Formula; Symmetry; Case; Functional; Remark; Result; measured
cesium calcium cadmium iodide (Cs₂CaCdI₆); #164; -; PET-OMat-S (machine-learned potential); -; mean atomic volume 47.3 Å3/atom; -
Sr₈Cu₇Pd intermetallic; #38; close pair; DFT-HSE06; doubtful: it includes the strain energy of another functional's geometry; pair binding energy (negative = bound) 0.222 eV; -
GeSiC₂; #40; -; DFT (LDA); doubtful: it includes the strain energy of another functional's geometry; formation enthalpy 0.84 eV per atom; -
Ba4SrAu2O8; I4/mmm; neutral Ba vacancy, 60-atom cell, from the pure elements; DFT-PBEsol; -; ΔEf 4.95 eV; -
LaCuRhGe2; I-4m2; -; N12; doubtful: it includes the strain energy of another functional's geometry; formation enthalpy -0.75 eV per atom; -
Ba₃Zn₃Ga intermetallic; #2; Zr(Ba) (7-fold site), 1 in 12; PET-OMAD-S (machine-learned potential); -; substitutional energy 1.48 eV; -
BaMgS₂O₈; #148; Se(S), 1 in 8; DFT-HSE06; -; substitutional energy 3.65 eV; -
LiBaBiI₅Cl; #1; -; DFT-PBEsol; -; mean atomic volume 38.7 Å3/atom; -
SnGeSe₂; -; Br(Se) (next to 2 Ge and 1 Sn) in a sheet, 1 in 16; DFT (LDA); doubtful; electron work function 4.00 eV; -
Ga4Al4Te3Se5; P3m1; -; HSE12; -; "calculated largest gap near EF 1.512 eV; calculated ε(lowest unoccupied) − ε(highest occupied) 1.512 eV"; -
CrMoPt₆ intermetallic; #187; -; DFT-PBEsol; -; B0 275 GPa; -
barium copper selenide (BaCu₄Se₃); #63; neutral V(Ba), 32-atom cell; DFT-r2SCAN; -; "calculated largest gap near EF 0.581 eV; calculated ε(lowest unoccupied) − ε(highest occupied) 0.000 eV"; -
Pd2Ge; P31m; As substituting for Pd (11-fold site), 1 in 18; DFT-r2SCAN; -; substitutional energy 1.91 eV; -
A15 Nb3Sn; Pm-3n; -; r2SCAN+rVV10; -; mean atomic volume 18.5 Å3/atom; volume 18.49 Å³/atom (diffraction)
NiAu intermetallic; #129; (100) surface plane, 11.3 Å film; DFT-r2SCAN; -; "density of states within about 0.2 eV of the Fermi energy 0.632 states/eV per atom; spin polarization P close to the Fermi level -49.51 %; maximum spin magnetic moment on a single atom 0.963 μB"; -
Mg₄ZnIn₅ intermetallic; #2; (100) surface plane, 10.1 Å film; rev-vdW-DF2; -; electron work function 3.86 eV; -
HfPd₅In₄ intermetallic; #123; neutral Hf(Pd) (site 2 of 3), 40-atom cell, from the pure elements; DFT-PBEsol; -; ΔEf 1.37 eV; -
Ti₂V₈GeSi₅; #1; -; BEEF-vdW; -; density of states within about 0.4 eV of the Fermi energy 0.824 states/eV per atom; -
Y3C2; R-3m; (11-20) surface, 5.4 Å film; AM05; doubtful: it includes the strain energy of another functional's geometry; surface energy 1.62 J/m2; -
TaNb₉ intermetallic; #123; (110) surface plane, 9.2 Å film; DFT-HSE06; doubtful: it includes the strain energy of another functional's geometry; surface energy 2.27 J/m2; -
barium tin oxide (BaSn₂O₃); #52; neutral V(Sn), 24-atom cell; DFT-PBEsol; doubtful; calculated largest gap near EF 0.738 eV; -
FeCo₂Al₃ intermetallic; #123; (110) surface plane, 4.0 Å film; DFT-r2SCAN; doubtful; electron work function 4.50 eV; -
MnFe₆Al₅ intermetallic; #65; (010) surface plane, 6.0 Å film; DFT-HSE06; -; "density of states within about 0.2 eV of the Fermi energy 0.224 states/eV per atom; spin polarization P close to the Fermi level 28.62 %; maximum spin magnetic moment on a single atom 3.244 μB"; -
CrPd4Au4; I4/mmm; (110) surface, 11.9 Å film; DFT-r2SCAN; not the ground state; "density of states within about 0.2 eV of the Fermi energy 0.570 states/eV per atom; spin polarization P close to the Fermi level 36.74 %; maximum spin magnetic moment on a single atom 3.562 μB"; -